Calculated properties

| Crystal | Symmetry | System | Theory | Remark | Result | expt. |
|---|---|---|---|---|---|---|
| TlCu₂InCl₆ | R3̄ | at 2 GPa | PBEsol | - | minimum optical phonon frequency ω_min at the Γ point (imaginary modes negative) 26.93 cm^-1 | - |
| ZrTiSe₂Te₂ | P2/m | - | rVV10 | - | V/N 27 A^3/atom | - |
| LuHfZr₂ | Cmmm | - | WC | - | calculated VBM–CBM gap 0.0 eV | - |
| Cs₂LaBiTe₄ | P2/m | - | r2SCAN | - | density ρ 5.452 g/cm³; mean distance to the closest neighbouring atom 3.367 Å; a 8.158 Å; lattice constant b 4.704 Å; c-axis length 9.327 Å; conventional-cell β 106.9 ° | - |
| VRuIrGa | F4̄3m | - | PBEsol | without LO-TO splitting | maximum zone-center phonon frequency (no LO-TO splitting) 224 cm^-1 | - |
| Ba2AgCuAs2 | P-6m2 | - | rev-vdW-DF2 | without LO-TO splitting | maximum zone-center phonon frequency (no LO-TO splitting) 181 cm^-1 | - |
| Sn3PtS4Se4 | P3m1 | - | r2SCAN+D3(BJ) | - | minimum optical phonon frequency ω_min at the Γ point (imaginary modes negative) 71.02 cm^-1 | - |
| NbIr | Cmcm | - | PBEsol | - | dimensionless electron–phonon coupling λ_el-ph 0.707; electron MFP at room temperature 4.934 nm | - |
| ZnCd₃S₂Se₂ | R3m | - | r2SCAN | - | density ρ 6.308 g/cm³; mean distance to the closest neighbouring atom 2.713 Å; a 3.866 Å; c-axis length 38.11 Å; mean bond length between the Zn site and its 6 nearest neighbours 2.647 Å | - |
| SrMg2PtPb | Fmm2 | - | AM05 | - | calculated VBM–CBM gap 0.0 eV | - |
| Ti₂Au₃ | C2/m | - | r2SCAN | - | V/N 17 A^3/atom | - |
| HfMnGa | I4mm | - | r2SCAN | - | V/N 15 A^3/atom | - |
| Cd5STe4 | Imm2 | - | PBEsol | - | V/N 32 A^3/atom | - |
| CdZn3S2Se2 | R3m | - | DD-r2SCANH | - | calculated VBM–CBM gap 2.3 eV | - |
| Cd3Zn2S4Se | R3m | -1% uniaxial strain along [11-20] | HSE06 | without LO-TO splitting | maximum zone-center phonon frequency (no LO-TO splitting) 331 cm^-1 | - |
| MoSnS₄ | I4̄ | - | PBEsol+DMFT | - | largest lasting magnetic moment of any d shell in the paramagnetic regime 0.000 Bohr magnetons; instantaneous d-shell moment (maximum over sites) 1.740 Bohr magnetons | - |
| AuNiTe₂ | R3̄m | - | AM05 | - | density of states within about 0.2 eV of the Fermi energy 0.615 states/eV per atom; mean magnitude of the group velocity on the Fermi surface 6.957 10⁵ m/s | - |
| CsBrF₂ | R3̄m | +1.5% biaxial strain in the (0001) plane | r2SCAN+D3(BJ) | - | V/N 23 A^3/atom | - |
| ZnCd₂S₂Se | P1 | - | HSE06 | - | calculated VBM–CBM gap 1.4 eV | - |
| delafossite LaCuO2 | R-3m | +3% uniaxial strain along [11-20], other dimensions held | LDA | without LO-TO splitting | maximum zone-center phonon frequency (no LO-TO splitting) 658 cm^-1 | unstrained LaCuO2 (3-layer polytype, R-3m): highest zone-centre phonon 652 cm⁻¹ (powder, Raman) |
| MoGeP | P4/nmm | - | N12 | - | calculated VBM–CBM gap 0.0 eV | - |
| Cu₂ZnO₄ | I4₁/amd | - | PBEsol+DMFT | - | largest lasting magnetic moment of any d shell in the paramagnetic regime 0.020 Bohr magnetons; instantaneous d-shell moment (maximum over sites) 0.834 Bohr magnetons | - |
| Ti2Fe3P2 | R3m | - | PBEsol | - | V/N 12 A^3/atom | - |
| Cu2ZnSiSTe3 | Cm | - | HISS | - | hole effective mass m_h* harmonically averaged over directions 0.318 mₑ; G_VRH 30.65 GPa; E_Hill 78.80 GPa; ν_H 0.286; longitudinal wave speed c_L in a polycrystal 4.332 km s⁻¹; transverse elastic wave velocity in the polycrystal 2.373 km s⁻¹ | - |
| MoPdNi₄ | F4̄3m | - | PET-OMat-S (machine-learned potential) | - | ΔE_f -0.1 eV atom⁻¹ | - |
| CrB-type niobium monoboride | - | -0.8% biaxial strain in the (001) plane | PBEsol | without LO-TO splitting | maximum zone-center phonon frequency (no LO-TO splitting) 605 cm^-1 | - |
| CdMg₂SSe₂ | Imm2 | - | r2SCAN | - | highest Gamma-point phonon wavenumber of the calculated cell 340.7 cm^-1 | - |
| Li₂HfI₆ | R3̄ | - | PET-OMAD-S+D3(BJ) (machine-learned potential) | without LO-TO splitting | maximum zone-center phonon frequency (no LO-TO splitting) 274 cm^-1 | - |
| half-Heusler ZrRuTe | - | +0.8% uniaxial strain along [111] | r2SCAN | - | a 6.300 Å; density ρ 8.496 g/cm³; mean distance to the closest neighbouring atom 2.723 Å; shortest center-to-vertex distance in the Ru coordination polyhedron 2.722 Å; longest Ru bond length in the first coordination shell 2.746 Å; average transverse strain -0.249 % | - |
| Mg3BN3 | P4/mmm | +1.6% biaxial strain in the (001) plane | MACE-MPA-0 (machine-learned potential) | - | V/N 11 A^3/atom | unstrained Mg3BN3 (P63/mmc): volume 12.46 Å³/atom (diffraction) |
| Y3Ag4InSe8 | C2/m | on the lattice of Y3Ag4InS8 | M05 | - | calculated VBM–CBM gap 2.4 eV | - |
| Cd₂SiTe₄ | I4̄2m | - | r2SCAN+D4 | - | minimum optical phonon frequency ω_min at the Γ point (imaginary modes negative) 43.54 cm^-1; orientationally averaged electronic relative permittivity ε_r,∞ 7.415; polarization-averaged long-wavelength refractive index 2.723; optical birefringence (extraordinary minus ordinary) -0.004 | - |